How well do first-principles methods describe G-Pr2Si2O7?

Volume: lab: 13.87 Å³/atom (diffraction) | calculated: HSE06 14.14 Å³/atom; r2SCAN 14.08 Å³/atom
Density: lab: 4.9 g/cm³ (α, X-ray density); 4.86 g/cm³ (type G (pseudo-orthorhombic, P21/n), powder, 293 K, pycnometer) | calculated: HSE06 4.8 g/cm³; r2SCAN 4.82 g/cm³